Calculated properties

Calculations on Rb2CuCl4 in Cmce with optB86b-vdW yield a volume of 27.6 Å3/atom. In experiments on it, the volume is 28.70 Å³/atom (diffraction).
With DFT (r2SCAN), we obtain for A15 Mo3Si an isotropic Young's modulus of 358 GPa and an isotropic Poisson ratio ν of 0.275. When Mo3Si (Pm-3n) is measured, the Young's modulus is 295 GPa (A15).
With G0W0 from HSE06, we obtain for CaZn2P2 in P-3m1 (on the r2SCAN structure) a theoretical Eg (direct) of 2.24 eV.
Calculations on perovskite KMgF3 in Pm-3m, No. 221 with vdW-DF2 yield a volume of 13.4 Å3/atom. In experiments on it, the volume is 12.67 Å³/atom (diffraction).
Calculations on CaC2-type LuC2 with OFR2 yield an E_form of -0.32 eV atom⁻¹. Experiment gives it a formation enthalpy of -117 kJ/mol (298 K).
With HSEsol, we obtain for K2Au2SnS4 in P-1, No. 2 a theoretical bandgap energy of 2.73 eV. Measurements on K2Au2SnS4 (P-1) find a band gap of 2.75 eV (triclinic).
Calculations on CdMoTeO6 in P-421m, No. 113 (on the r2SCAN+rVV10 structure) with DD-RSH-CAM with spin-orbit coupling yield a theoretical bandgap energy of 5.20 eV. In experiments on it, the band gap is 3.59 eV (tetragonal).
With BEEF-vdW, we obtain for Hf5Sn3 in P63/mcm, No. 193 an a of 8.448 Å and a c-axis lattice parameter of 5.733 Å. In experiments on it, a = 8.391, c = 5.823 Å (diffraction).
Calculations on Cs2CdSn3Se8 in P212121 with BLYP (remark: it relaxed far from the starting structure) yield an E_form of -0.69 eV atom⁻¹.
With optB86b-vdW, we obtain for 2H-MoSe2 in P63/mmc a theoretical bandgap energy of 0.83 eV. Experiment gives MoSe2 (P63/mmc) a band gap of 1.1 eV (indirect).
Calculations on scheelite-type CaWO4 (on the r2SCAN structure) with AFQMC yield a cohesive energy (Ec) of 6.42 eV atom⁻¹.
Calculations on wurtzite ZnO with BEEF-vdW yield an elastic constant C33 of 197 GPa, an elastic constant C44 of 37.9 GPa and an elastic constant C66 of 42.4 GPa. In the lab, it shows a C33 of 210.9 GPa (single crystal), a C44 of 42.5 GPa (hexagonal (6mm), single crystal) and a C66 of 40 GPa (single crystal, Brillouin scattering).
With revPBE+D3, we obtain for AuCu3-type TmPt3 a volume of 16.2 Å3/atom. In experiments on it, the volume is 16.48 Å³/atom (diffraction).
With BLYP, we obtain for Eu3Sb4S9 in Pnma, No. 62 (remark: it relaxed far from the starting structure) a magnetic moment per atom of 1.28 Bohr magnetons per atom.
With r²SCAN+D4, we obtain for Zn2P2S6 in C2/m, No. 12 a volume of 19.9 Å3/atom.
With hybrid DFT (HSE06), we obtain for spinel Fe2GeO4 an a of 8.421 Å. When it is measured, a = 8.411 Å (spinel, normal spinel).
With r²SCANh, we obtain for tetragonal TlInSe2 in I4/mcm, No. 140 an isotropic shear modulus of 14.3 GPa, an isotropic Young's modulus of 36.8 GPa, an isotropic Poisson ratio ν of 0.284, an elastic constant C11 of 43.7 GPa, an elastic constant C12 of 16.9 GPa and an elastic constant C13 of 15.0 GPa. As measured, it has a C11 of 42.11 GPa (single crystal, ultrasonic pulse-echo overlap), a C12 of 12.59 GPa (single crystal, ultrasonic pulse-echo overlap) and a C13 of 8.93 GPa (single crystal, ultrasonic pulse-echo overlap).
With optB86b-vdW, we obtain for Cr2AlC MAX phase a longitudinal elastic wave velocity of 8.18 km s⁻¹, a transverse sound speed cT of 5.00 km s⁻¹ and a Debye temperature of 739 K. Experimentally, it has a longitudinal speed of sound of 7550 m/s (211 MAX phase), a transverse speed of sound of 4.45 km/s (polycrystal, ultrasonic speeds of sound) and a Debye temperature of 644 K (polycrystal, from elastic constants, ultrasonic speeds of sound).
With r²SCAN+D3, we obtain for monticellite (CaMgSiO4) in Pnma, No. 62 an isotropic shear modulus of 60.1 GPa, an isotropic Young's modulus of 153 GPa, an isotropic Poisson ratio ν of 0.276, an elastic constant C11 of 159 GPa, an elastic constant C12 of 84.0 GPa and an elastic constant C13 of 63.7 GPa. When it is measured, the shear modulus is 55.2 GPa (monticellite (olivine), single crystal, 298 K, isotropic average).
With HSE06+D3, we obtain for Ni3V2O8 in Cmce (remark: D3 may have made this false) a Ni spin moment of 1.70 μB. When it is measured, the ordered moment is 2.28 μB (single crystal, for Ni, 0.1 K, single-crystal neutron diffraction).
With HISS, we obtain for AgNbO3 in Pbcm (on the r2SCAN structure) a theoretical bandgap energy of 3.84 eV. When it is measured, the band gap is 2.8 eV (polycrystal, UV-vis absorption).
Calculations on hexagonal Mn3Ge with r²SCAN+D3 yield an a of 5.309 Å and a c-axis lattice parameter of 4.376 Å. As measured, it has a = 5.347 Å (D0_19, composition Mn3.4Ge).
With PBE+D3, we obtain for ZnCo2O4 in Fd-3m, No. 227 a highest Γ-point phonon frequency including LO-TO splitting of 689 1/cm.
With LAK, we obtain for hexagonal Ce3Al an E_form of -0.24 eV atom⁻¹. As measured, Ce3Al (P63/mmc) has a formation enthalpy of -22 kcal/mol (298 K).